At the DFT-PBE level, ScGa2AlO6 (Cm) shows a cell volume per atom of 10.7 Å^3/atom.

According to hybrid DFT (HSE06), ScNbO4 (P-4m2) has a computed band-gap energy of 3.32 eV. When ScNbO4 (monoclinic wolframite-type, P2/c) is measured, the band gap is 4.8 eV (powder, UV-vis diffuse reflectance).

At the DFT-PBE level, TaNbVN3 (P3m1) (+3.6% biaxial strain in the (0001) plane) shows a strain energy per atom of 55.61 meV/atom and an average in-plane normal stress (+ tensile, − compressive) of 22.71 GPa.

According to PET-OMAD-S (machine-learned potential), Mg2TeS (P-4m2) (remark: without LO-TO splitting) has a highest optical phonon frequency at Γ of 302 cm^-1.

According to PET-MAD-S 1.6 (machine-learned potential), PdAg2Cu3Sn2 (Pm) (-2.4% strain applied along the [100] axis) has a cell volume per atom of 15.8 Å^3/atom.

According to WC, ordered Hg0.25Zn0.75S0.5Se0.5 (Amm2) ((010) in-plane biaxial strain of +1%) has a m_h* (harmonic average over directions) of 0.207 m0, a strain energy per atom of 1.560 meV/atom and an average in-plane normal stress (+ tensile, − compressive) of 1.045 GPa.

According to DFT (r2SCAN), TiNb2CN2 (P3m1) (+2.4% uniaxial strain along [11-20]) has a cell volume per atom of 10.6 Å^3/atom.

According to HSE03, Cs2InYBr6 (Fm-3m) (on the lattice of Cs2NaYBr6) has a computed band-gap energy of 2.54 eV.